Calculated properties

4H-zinc(II) sulfide, +0.5% strain applied along the [0001] axis | Stillinger-Weber (force field) | cell volume per atom: 19.8 Å³ per atom; vs measured: unstrained ZnS (4-layer polytype, P63mc): volume 19.81 Å³/atom (diffraction)
RbK2OCl [P4/mbm] | DFT-LDA | formation energy: -1.59 eV per atom